Computed values

## ScBi3Ti2O9 (space group C2/m)
MACE-MPA-0 (machine-learned potential) results
atomic volume: 13.7 Å³/atom

## ReTe2Cl12 (space group P-1), uniaxially strained by +1.2% along [001]
r2SCAN+rVV10 results
atomic volume: 26.9 Å³/atom
lab value: unstrained ReTe2Cl12 (R-3): volume = 28.20 Å³/atom (diffraction)

## Cu2CdHfSe4 (space group I-42m), uniaxially strained by -0.5% along [001]
r2SCAN results
atomic volume: 24.3 Å³/atom

## InPS3 (space group Immm)
PET-OMat-S (machine-learned potential) results
atomic volume: 26.8 Å³/atom

## Cu5Co7 (space group P3m1)
PBEsol results
atomic volume: 10.8 Å³/atom

## Cu6PbWS8 (space group F-43m)
PBEsol+U results
atomic volume: 19.8 Å³/atom

## Co3Zn2Si (space group P-3m1)
r2SCAN results
atomic volume: 11.0 Å³/atom

## CaAg2SnSe4 (space group I-42m)
r2SCAN results
atomic volume: 29.3 Å³/atom

## Al2Ti2O7 (space group C2/c), at a pressure of 6 GPa
r2SCAN results
atomic volume: 11.2 Å³/atom

## neptunium diboride (space group P6/mmm)
rMS-RPBEl results
atomic volume: 10.5 Å³/atom
lab value: volume = 11.49 Å³/atom (diffraction)

## zinc diphosphide (space group R3m)
optPBE-vdW results
atomic volume: 16.9 Å³/atom
lab value: ZnP2 (P41212): volume = 19.99 Å³/atom (diffraction)

## Pd3Pt9Al4 (space group Amm2)
PBEsol results
atomic volume: 14.5 Å³/atom

## SnZnSeTe (space group P6_3mc)
rev-vdW-DF2 results
atomic volume: 30.2 Å³/atom

## Zr2VS4Se2 (space group P3m1), at a pressure of 4 GPa
r2SCAN+D3(BJ) results
atomic volume: 20.5 Å³/atom

## C2H12N12O4 (space group C2/c), at 3 GPa
r2SCAN+D4 results
atomic volume: 8.2 Å³/atom
lab value: C2H12N12O4 (C2/c) at ambient pressure: volume = 9.21 Å³/atom (173 K, diffraction)

## CoNi3Sn2 (space group P-3m1), (0001) in-plane biaxial strain of -2.4%
r2SCAN results
atomic volume: 13.0 Å³/atom